Simulation summary

Compound & Space group & Case & Theory & Result & experimental value \\
\hline
TlSbO3 & R-3 & - & optB86b-vdW & V/N 17.8 Å³/atom & TlSbO3 (P6322): volume = 17.40 Å³/atom (diffraction) \\
Ga2SiS & I-42d & temperature: 900, bands: hse06, carriers: holes, doping: 19 & phonons at Γ and the response to a field (r2SCAN) & total (electronic + ionic) dielectric constant passed to AMSET 13.9; effective polar phonon energy 36 meV & - \\
LaSnO & P4/nmm & - & r2SCAN+rVV10 & bulk elastic modulus 75 GPa & - \\
Ca2Pt6As3 & P-62m & (10-10) slab & r2SCAN & E_vac − EF 3.70 eV & - \\
W3CoB3 & Cmcm & - & r2SCAN & elastic shear modulus 223 GPa; Young's modulus 554 GPa & - \\
Mg3CdO4 & Pmn21 & - & r2SCAN's bands fitted to HSE06's (with spin-orbit coupling) & E_CBM − E_VBM of the bands used (HSE06+SOC) 3.72 eV & - \\
WRh & Pmma & (011) slab & PBEsol & γ_surf 3.02 J/m^2 & - \\
Y3Au4Zn2 & Amm2 & - & r2SCAN+rVV10, harmonic & r2SCAN frequency of the softest cell-doubling mode (imaginary shown as negative) 39 cm⁻¹; r2SCAN frequency of the highest-lying Γ phonon before the LO-TO correction 168 cm⁻¹; r2SCAN wavenumber of the lowest Γ-point optical phonon (negative when imaginary) 65 cm⁻¹; average phonon frequency (r2SCAN) 109 cm⁻¹; zero-point energy (r2SCAN) 20.2 meV atom⁻¹; r2SCAN ratio of the top to the bottom of the first phonon gap (1 if gapless) 1 & - \\
MnCo5Al4 & R-3m & - & r2SCAN & density 6.66 g/cm^3; ΔE vs. competing phases 12 meV atom⁻¹; cohesive energy (E_coh) 4.58 eV per atom; total DOS at the Fermi energy 0.46 per eV per atom & - \\
HfTa2N & P4/nmm & (111) slab & r2SCAN & γ_surf 2.43 J/m^2 & - \\
Ag2S3 & Fdd2 & - & PBEsol, with HSE06's band energies & electron momentum relaxation time 10 fs; μn from full matrix elements, maximum over axes 34 cm² V⁻¹ s⁻¹; n-type Seebeck coefficient magnitude predicted by that model for 10¹⁸ carriers/cm³ 510 μV/K; m*_DOS (electrons, HSE06 bands) 1.46 mₑ; n-type weighted mobility μn(md*/m0)^(3/2) 42 cm² V⁻¹ s⁻¹ & - \\
pseudobrookite Sc2TiO5 & - & - & HSE06 & V/N 12.4 Å³/atom & - \\